## beta-strontium cyanamide, arsenic substitutional on nitrogen, 1 out of 16
hybrid DFT (HSE06) results
calculated widest gap near the Fermi level: 3.783 eV
calculated gap between filled and empty levels: 3.783 eV

## K3BiO4 (P-1)
hybrid DFT (HSE06) results
lattice constant a: 6.475 Å
lattice constant b: 6.609 Å
lattice constant c: 7.740 Å
expt.: a = 6.432, b = 6.573, c = 7.624 Å (single crystal, single-crystal X-ray diffraction, on the paper's own axes)